Simulation summary

Crystal & Space group & Case & Theory & Remark & Result & expt. \\
\hline
gallium selenide & - & freestanding sheet & DFT (PBEsol) & - & me* 0.15 m_0 & - \\
tetragonal Al4BaSi3 & P4/mmm & - & SevenNet-l3i5 (machine-learned potential) & - & G_Hill 7.82 GPa; E_VRH 21.90 GPa; elastic stiffness coefficient c11 48.84 GPa; elastic stiffness coefficient c12 29.49 GPa; elastic stiffness coefficient c13 33.43 GPa; elastic stiffness coefficient c33 38.52 GPa & - \\
Na3PaF8 & I4/mmm & -1.2% uniaxial strain along [001] & DFT (PBEsol) & without LO-TO splitting & ω_max(Γ) 535 cm-1 & - \\
rhombohedral ordered AlAs0.5Sb0.5 & R3m & - & LAK & - & me* 0.14 m_0 & - \\
Ge2Sb2S5 & - & sheet & DFT (PBE) & - & mean nearest-neighbour distance 2.699 Å; geometric thickness (center to center of the outermost atoms) 12.80 Å; lattice parameter along the a axis 3.888 Å; mean distance d_avg of the 6 nearest atoms from the Sb site 2.788 Å & - \\
LaScO3 & P3m1 & - & DFT (PBE) & - & lowest zone-centre optic mode frequency (negative when imaginary) 124.5 cm-1; mean electronic dielectric constant ε∞ 4.950; polarization-averaged long-wavelength refractive index 2.225; ne − no -0.054 & LaScO3 (Pnma): refractive index 2.11 (film, ellipsometry at 400 nm) \\
PbS2Sn & - & freestanding sheet, +0.75% equibiaxial in-plane strain & DFT (PBEsol) & - & calculated Eg 1.5 eV & - \\
monoclinic O6Si2Ti & C2 & under biaxial strain of +0.5% in the (100) plane & DFT (PBEsol) & - & cell volume per atom 15 Å³/atom & - \\
β-silicon nitride & - & starting from the P63 structure & PBE+D3 & - & cell volume per atom 11 Å³/atom & volume 10.39 Å³/atom (150 K, diffraction) \\
SnSiO4 & P2 & - & r2SCAN meta-GGA & - & enthalpy of formation -2.2 eV/atom & - \\
trigonal F12GaRb4Ta & P-3m1 & - & DFT (PBEsol) & doubtful: the result may have an error that comes from the set-up or the analysis & hole effective mass (harmonic mean over directions) 7.008 m_0 & - \\
trigonal Ga2Ge2Te5 & P-3m1 & under biaxial strain of +1.6% in the (0001) plane & DFT (PBEsol) & doubtful & density of states within about 0.2 eV of the Fermi energy 0.385 states/eV per atom & - \\
monoclinic O10Ta3V & Pm & under biaxial strain of +3.6% in the (001) plane & PET-OMat-S (machine-learned potential) & - & elastic strain energy 26.06 meV atom⁻¹; mean in-plane stress (negative in compression) 7.286 GPa & - \\
monoclinic ordered Ta0.5Nb0.5P & Pc & under biaxial strain of +2% in the (001) plane & DFT (PBEsol) & without LO-TO splitting & ω_max(Γ) 394 cm-1 & - \\
rhombohedral AgNi & R-3m & - & MS2 & - & calculated Eg 0.0 eV & - \\
monoclinic InMn7O12 & C2/m & - & r2SCAN meta-GGA & - & largest local spin magnetic moment μ_spin 3.960 Bohr magnetons & - \\
ordered ReSe1.5S0.5 & - & freestanding sheet & revPBE & doubtful & work function 4.3 eV & - \\
moganite (silica) & - & - & WC & doubtful: it includes the strain energy of another functional's geometry & enthalpy of formation -2.8 eV/atom & SiO2 (cristobalite): formation enthalpy -909.5 kJ/mol (298 K, marked uncertain) \\
antiperovskite CCo3Mg & Pm-3m & - & DFT-LDA & - & largest local spin magnetic moment μ_spin 0.253 Bohr magnetons & - \\
rhombohedral CHfTa & R3m & - & SevenNet-0 (machine-learned potential) & without LO-TO splitting & ω_max(Γ) 573 cm-1 & - \\
trigonal AsIn3P2 & P3m1 & - & r²SCAN0 & - & calculated Eg (direct) 1.889 eV & - \\
MgGeN2 & R-3m & +2% biaxial strain in the (0001) plane, other dimensions held & DFT (PBEsol) & - & lowest zone-centre optic mode frequency (negative when imaginary) 197.3 cm-1; mean electronic dielectric constant ε∞ 6.655; polarization-averaged long-wavelength refractive index 2.580; ne − no -0.244 & - \\
LuScAl2O6 & P4/mmm & at 6 GPa & DFT (PBEsol) & - & cell volume per atom 9 Å³/atom & - \\
GaAl5As6 & P3m1 & - & HSE06@PBE & - & calculated Eg (direct) 1.904 eV & - \\
trigonal HfMoN2 & P-3m1 & under biaxial strain of +1% in the (0001) plane & PET-OMat-S (machine-learned potential) & - & elastic strain energy 2.165 meV atom⁻¹; mean in-plane stress (negative in compression) 3.197 GPa & - \\
ScTaO4 & Cmc21 & +3% uniaxial strain along [010] & r2SCAN meta-GGA & - & distance from scandium to the furthest atom in its first coordination sphere 2.501 Å; mean transverse strain ε_trans -0.892 % & - \\
TiGe & F-43m & - & PET-OMAD-S (machine-learned potential) & doubtful: the cell is unstable against strain in DFT & elastic stiffness coefficient c11 54.10 GPa; elastic stiffness coefficient c12 66.89 GPa; elastic stiffness coefficient c44 -14.43 GPa & - \\
MoReTe4 & - & freestanding sheet & r2SCAN meta-GGA & - & calculated Eg 0.0 eV & - \\
MoSnTe4 & P3m1 & - & LDA+SOC & doubtful: it includes the strain energy of another functional's geometry & enthalpy of formation 0.1 eV/atom & - \\
fluorite-type nickel disilicide & - & - & DFT (PBE) & - & cell volume per atom 14 Å³/atom & volume 13.17 Å³/atom (diffraction) \\
rhombohedral Hf7O16Sr2 & R-3 & (0001) biaxial strain, ε∥ = -2.25%, ε⊥ = 0 & DFT (PBE) & - & calculated Eg 4.5 eV & - \\
TiCoZn2 & Fm-3m & - & DFT (PBE) & - & lowest zone-centre optic mode frequency (negative when imaginary) 158.5 cm-1 & - \\